Calculated properties

When Rb3Pt2Sc3S10 (No. 8) is calculated with r2SCAN+rVV10, the volume is 25.1 Å³ per atom. We ran r2SCAN+U on TaV3O6 (R3) and found that its volume is 10.8 Å³ per atom. We ran DFT (r2SCAN) on antiperovskite Dy3InN and found that its volume is 22.0 Å³ per atom. Experiment gives Dy3InN (Pm-3m) a volume of 21.92 Å³/atom (diffraction). We ran DFT (PBE) on Gd7P3Se6 (No. 162) and found that its volume is 27.7 Å³ per atom. We ran r2SCAN+rVV10 on BeTiN2 (No. 156) and found that its volume is 8.8 Å³ per atom. When MnGeTe3 (Cc) is calculated with DFT (r2SCAN), the volume is 33.1 Å³ per atom. When Ba2MnCl6 (No. 225) is calculated with r2SCAN+U, the volume is 26.0 Å³ per atom. We ran DFT (r2SCAN) on AsP (P213) and found that its volume is 21.8 Å³ per atom. When LiScAl2O5 (No. 63) is calculated with DFT (r2SCAN), the volume is 8.7 Å³ per atom. We ran DFT (PBEsol) on LiYO2 (No. 62) and found that its volume is 12.2 Å³ per atom. Experimentally, LiYO2 (P21/c) has a volume of 12.87 Å³/atom (diffraction). We ran DFT (PBE) on YTa3Os2B4 (Pmmm) and found that its volume is 12.9 Å³ per atom. We ran DFT (PBE) on V3Cr2C4 (No. 63) and found that its volume is 9.2 Å³ per atom. We ran r2SCAN+U on K2CrF4 (No. 139) and found that its volume is 15.9 Å³ per atom. When witherite (BaCO3) (Pnma) is calculated with DFT (PBE), the volume is 15.8 Å³ per atom. In the lab, it shows a volume of 15.23 Å³/atom (diffraction). When SrFe2O(BO3)2 (R-3) is calculated with r2SCAN+U, the volume is 15.2 Å³ per atom. We ran DFT (PBE) on K5SbTe (No. 123) and found that its volume is 42.4 Å³ per atom. When La2CdPtO6 (P21/c) is calculated with r2SCAN+rVV10, the volume is 13.6 Å³ per atom. When Pd3Zn4 (R-3) is calculated with DFT (r2SCAN), the volume is 14.0 Å³ per atom. We ran DFT (PBE) on Gd4N2S3 (No. 58) and found that its volume is 21.1 Å³ per atom. We ran DFT (r2SCAN) on EuY2O4 (No. 63) and found that its volume is 14.6 Å³ per atom. We ran r2SCANh on Pb2ZnWO6 (No. 5) and found that its volume is 13.8 Å³ per atom. When TmOI (P4/nmm) is calculated with DFT (PBE), the volume is 26.0 Å³ per atom. Experiment gives it a volume of 23.08 Å³/atom (diffraction). When TaCo2B (No. 14) is calculated with DFT (r2SCAN), the volume is 10.7 Å³ per atom. When Pa3Pt2CuP3 (P-6m2) is calculated with DFT (r2SCAN), the volume is 18.6 Å³ per atom.